Task: estimate the DFT (LDA) result for Al₂Ta₅TiC₄ (#156) (-2.4% strain applied along the [112̄0] axis).
Answer: unit-cell parameter a 3.065 Å, unit cell dimension c 18.93 Å, density ρ 11.54 g/cm^3, average distance from each atom to its closest neighbor 2.249 Å, shortest Ti–X distance (X in the first shell) 2.064 Å and longest Ti–neighbour distance in the first coordination sphere 2.084 Å

Q: What does DFT-PBEsol give for Na₄TeO₅ (#2) (ε_biax = +3.6% in the (001) plane)?
A: The unit-cell parameter a is 5.912 Å, the cell length b is 5.946 Å, the unit cell dimension c is 8.463 Å, the density ρ is 3.811 g/cm^3, the average distance from each atom to its closest neighbor is 2.111 Å and the shortest O–X distance (X in the first shell) is 1.918 Å.
Measurements on Na4TeO5 (P-1) find a = 5.563, b = 5.714, c = 8.462 Å (on the paper's own axes).

Q: What does DFT-PBE give for LiPN2 (I-42d)?
A: The unit-cell parameter a is 4.560 Å, the unit cell dimension c is 7.322 Å, the density ρ is 2.876 g/cm^3, the average distance from each atom to its closest neighbor is 1.765 Å, the shortest P–X distance (X in the first shell) is 1.653 Å and the longest P–neighbour distance in the first coordination sphere is 1.653 Å.
In the lab, it shows a = 4.566, c = 7.145 Å (tetragonal).

Q: What does DFT-PBEsol give for CuW₂Ti₂ (#8) (-1% strain applied along the [010] axis)?
A: The unit-cell parameter a is 9.627 Å, the cell length b is 3.202 Å, the unit cell dimension c is 6.818 Å, the density ρ is 11.61 g/cm^3, the average distance from each atom to its closest neighbor is 2.643 Å and the shortest Ti–X distance (X in the first shell) is 2.664 Å.

Task: estimate the DFT-PBEsol result for ditantalum nitride (Ta₂N) (#141).
Answer: unit-cell parameter a 4.376 Å, unit cell dimension c 8.135 Å, density ρ 16.03 g/cm^3 and average distance from each atom to its closest neighbor 2.146 Å
Experiment gives Ta2N (hexagonal) a density of 15.86 g/cm³.

Q: What does DFT-PBEsol give for Al₄Cu₃Ni₅ (#156) (under 15 GPa pressure)?
A: The unit-cell parameter a is 3.921 Å, the unit cell dimension c is 9.674 Å, the density ρ is 7.633 g/cm^3, the average distance from each atom to its closest neighbor is 2.376 Å, the shortest Al–X distance (X in the first shell) is 2.348 Å and the longest Al–neighbour distance in the first coordination sphere is 2.872 Å.

Q: What does rVV10 give for ScB₃N₄ (#44) (under 3 GPa pressure)?
A: The unit-cell parameter a is 2.662 Å, the cell length b is 11.18 Å, the unit cell dimension c is 5.137 Å, the density ρ is 2.898 g/cm^3, the average distance from each atom to its closest neighbor is 1.525 Å and the mean distance d_avg of the 3 nearest atoms from the Sc site is 1.859 Å.

Q: What does DFT-PBEsol give for ZrZnH₆ (#166) (under 5 GPa pressure)?
A: The unit-cell parameter a is 3.301 Å, the unit cell dimension c is 16.23 Å, the density ρ is 5.292 g/cm^3, the average distance from each atom to its closest neighbor is 1.859 Å, the shortest Zn–X distance (X in the first shell) is 1.715 Å and the longest Zn–neighbour distance in the first coordination sphere is 1.715 Å.

Q: What does DFT (r2SCAN) give for Ca2HfSnO6 (Fm-3m) (at 4.5 GPa)?
A: The unit-cell parameter a is 8.025 Å, the density ρ is 6.084 g/cm^3 and the average distance from each atom to its closest neighbor is 2.169 Å.

Q: What does DFT-PBEsol give for AuPd (#166) (ε_biax = +2.4% in the (0001) plane)?
A: The unit-cell parameter a is 2.885 Å, the unit cell dimension c is 13.41 Å, the density ρ is 15.64 g/cm^3, the average distance from each atom to its closest neighbor is 2.787 Å, the shortest Pd–X distance (X in the first shell) is 2.787 Å and the longest Pd–neighbour distance in the first coordination sphere is 2.885 Å.

Q: What does DFT-PBEsol give for Pd₂Mn (#62) (+0.5% strain applied along the [001] axis)?
A: The unit-cell parameter a is 5.401 Å, the cell length b is 3.915 Å, the unit cell dimension c is 8.080 Å, the density ρ is 10.41 g/cm^3, the average distance from each atom to its closest neighbor is 2.657 Å and the shortest Pd–X distance (X in the first shell) is 2.647 Å.

Q: What does DFT-PBE give for Al2InGaO6 (R3)?
A: The unit-cell parameter a is 5.069 Å, the unit cell dimension c is 13.49 Å, the density ρ is 5.549 g/cm^3 and the average distance from each atom to its closest neighbor is 1.926 Å.

Q: What does DFT-PBEsol give for YBi2 (Cmce)?
A: The unit-cell parameter a is 6.393 Å, the cell length b is 6.274 Å, the unit cell dimension c is 17.49 Å, the density ρ is 9.599 g/cm^3 and the average distance from each atom to its closest neighbor is 3.138 Å.

Q: What does DFT-PBEsol give for Au7Zn (P2/m) (-1.5% uniaxial strain along [010])?
A: The unit-cell parameter a is 4.970 Å, the cell length b is 2.876 Å, the unit cell dimension c is 9.469 Å, the density ρ is 18.04 g/cm^3, the average distance from each atom to its closest neighbor is 2.804 Å and the shortest Zn–X distance (X in the first shell) is 2.741 Å.

Task: estimate the PBE+U result for CrCoCa₃O₆ (#167).
Answer: unit-cell parameter a 9.248 Å and unit cell dimension c 10.63 Å

Q: What does DFT-PBE give for VNb₂N₃ (#8) (+2% strain applied along the [001] axis)?
A: The unit-cell parameter a is 7.513 Å, the cell length b is 2.892 Å, the unit cell dimension c is 5.858 Å, the density ρ is 7.461 g/cm^3, the average distance from each atom to its closest neighbor is 2.165 Å and the shortest V–X distance (X in the first shell) is 2.155 Å.

Q: What does DFT-PBEsol give for CrWO₆ (#123) (under 3 GPa pressure) (remark: doubtful)?
A: The unit-cell parameter a is 5.197 Å, the unit cell dimension c is 3.713 Å, the density ρ is 5.495 g/cm^3, the average distance from each atom to its closest neighbor is 1.811 Å and the mean distance d_avg of the 6 nearest atoms from the Cr site is 1.808 Å.

Q: What does DFT (r2SCAN) give for Al₂BN₃ (#156) (under 4 GPa pressure)?
A: The unit-cell parameter a is 2.933 Å, the unit cell dimension c is 14.22 Å, the density ρ is 3.347 g/cm^3, the average distance from each atom to its closest neighbor is 1.710 Å, the shortest N–X distance (X in the first shell) is 1.511 Å and the longest N–neighbour distance in the first coordination sphere is 1.881 Å.

Q: What does DFT-PBE give for Rh₃Li (#44) (ε_biax = -1.6% in the (100) plane)?
A: The unit-cell parameter a is 2.707 Å, the cell length b is 8.513 Å, the unit cell dimension c is 4.605 Å, the density ρ is 9.879 g/cm^3, the average distance from each atom to its closest neighbor is 2.577 Å and the shortest Rh–X distance (X in the first shell) is 2.567 Å.

Task: estimate the rev-vdW-DF2 result for GeBi₂Te₄ (#166) (ε_biax = +2% in the (0001) plane).
Answer: unit-cell parameter a 4.446 Å, unit cell dimension c 40.58 Å, density ρ 7.179 g/cm^3, average distance from each atom to its closest neighbor 3.071 Å, shortest Bi–X distance (X in the first shell) 3.093 Å and longest Bi–neighbour distance in the first coordination sphere 3.287 Å
Experimentally, unstrained GeBi2Te4 (hexagonal, R-3m) has a density of 7.54 g/cm³. Experimentally, unstrained GeBi2Te4 (trigonal, R-3m) has a = 4.323 Å.

Q: What does DFT-PBE give for NiFeSi₂O₆ (#148) (ε_biax = +1% in the (0001) plane)?
A: The unit-cell parameter a is 5.096 Å, the unit cell dimension c is 14.66 Å, the density ρ is 4.031 g/cm^3, the average distance from each atom to its closest neighbor is 1.709 Å, the shortest Ni–X distance (X in the first shell) is 2.132 Å and the longest Ni–neighbour distance in the first coordination sphere is 2.132 Å.

Q: What does DFT-PBE give for Al₅Pt₃Mn₄Sm₂ (#63)?
A: The unit-cell parameter a is 13.32 Å, the cell length b is 7.912 Å and the unit cell dimension c is 9.195 Å.

Q: What does DFT (r2SCAN) give for galena (lead sulfide) (#225) (under 1.5 GPa pressure)?
A: The unit-cell parameter a is 5.926 Å, the density ρ is 7.637 g/cm^3, the average distance from each atom to its closest neighbor is 2.963 Å, the shortest Pb–X distance (X in the first shell) is 2.963 Å, the longest Pb–neighbour distance in the first coordination sphere is 2.963 Å and the relative volume variation is -2.429 %.
Measurements on PbS (cubic, Fm-3m) at ambient pressure find a density of 7500 kg/m³, or 7.5 g/cm³ (299 K). Measurements on PbS (galena, Fm-3m) at ambient pressure find a = 5.936 Å.

Task: estimate the PBE+D3(BJ) result for Mo₃TaS₈ (#187) (ε_biax = -1.5% in the (0001) plane).
Answer: unit-cell parameter a 3.140 Å, unit cell dimension c 24.13 Å, density ρ 5.846 g/cm^3, average distance from each atom to its closest neighbor 2.406 Å, shortest Mo–X distance (X in the first shell) 2.397 Å and longest Mo–neighbour distance in the first coordination sphere 2.397 Å